{"compound": "In4AgNi5CoPd", "space_group": "Pmm2", "method": "PBE", "net magnetic moment μ [Bohr magnetons per atom]": 0.11}
{"compound": "NiTeSe", "space_group": "P3m1", "method": "PBEsol", "unit-cell parameter a [angstrom]": 3.696, "length of lattice vector c [angstrom]": 4.897}
{"compound": "Y2MgGe2", "space_group": "P4/mbm", "system": "Si replacing Ge, doped with 12.5% silicon", "method": "PBE", "N(E) within ~0.4 eV of EF [states/eV per atom]": 0.331}
{"compound": "NbMoN2", "space_group": "P63/mmc", "system": "(11-20) surface, 7.2 Å film", "method": "PBEsol", "remark": "doubtful: it includes the strain energy of another functional's geometry", "γ_surf [J m⁻²]": 3.01}
{"compound": "SnO", "space_group": "Pmn21", "system": "sheet, 4 layers", "method": "HSEsol", "computed band gap Eg [eV]": 2.42, "observed": "SnO (P4/nmm): optical gap 4.2 eV (nanostructure, 1 layer, electron energy-loss onset)"}
{"compound": "SnSi2Ge3", "space_group": "I-4m2", "method": "r2SCAN", "unit-cell parameter a [angstrom]": 4.048, "length of lattice vector c [angstrom]": 17.25, "volumetric mass density [g/cc]": 4.614, "mean NN distance [angstrom]": 2.454, "closest contact distance among atoms other than hydrogen [angstrom]": 2.424}
{"compound": "Zn2SnSiN4", "space_group": "Pc", "method": "PET-OMat-S+D3(BJ) (machine-learned potential)", "Hill shear modulus [GPa]": 84.80, "Young's modulus (Voigt–Reuss–Hill average) [GPa]": 216.9, "VRH Poisson's ratio": 0.279}
{"compound": "ordered Ga0.5Al0.5Sb", "space_group": "R3m", "system": "(11-20) surface, 13.0 Å slab", "method": "PBEsol", "valence band maximum below the vacuum level [eV]": 4.66}
{"compound": "monoclinic disilver carbonate", "system": "(001) surface, 14.8 Å slab", "method": "PET-OMat-S+D3(BJ) (machine-learned potential)", "γ_surf [J m⁻²]": 0.63}
{"compound": "CdSrSbF", "space_group": "P4/nmm", "system": "(100) surface, 8.9 Å slab", "method": "HSE06@PBE", "valence band maximum below the vacuum level [eV]": 3.34}
{"compound": "fluorite cerium(IV) oxide", "system": "(111) surface, 9.5 Å slab", "method": "PBE", "valence band maximum below the vacuum level [eV]": 6.30, "observed": "CeO2 (Fm-3m): ionisation energy 7.55 eV (film, (111) face, photoelectron spectroscopy)"}
{"compound": "rock-salt scandium(III) nitride", "space_group": "Fm-3m", "system": "(001) surface, 18.1 Å slab", "method": "PBE", "work function Φ [eV]": 3.58}
{"compound": "Pd6GeSi2", "space_group": "P-62m", "system": "(10-10) surface, 5.7 Å slab", "method": "PBEsol", "computed band gap Eg [eV]": 0.00}
{"compound": "ε-molybdic oxide", "system": "neutral Mo vacancy defect, supercell of 32 atoms", "method": "r2SCAN+rVV10", "mean outward relaxation of the nearest neighbours around the defect [angstrom]": -0.562, "displacement d_max of the most displaced host atom [angstrom]": 1.730}
{"compound": "Zn2CdTe3", "space_group": "P3m1", "system": "neutral F interstitial, 24-atom simulation cell, with respect to the elemental phases", "method": "vdW-DF-C09", "remark": "doubtful: it includes the strain energy of another functional's geometry", "formation energy E_f [eV]": -2.51}
{"compound": "TaSi5C6", "space_group": "P3m1", "system": "N replacing C (site 3 of 6), 1/24 substitution", "method": "PBE", "N(E) within ~0.4 eV of EF [states/eV per atom]": 0.205}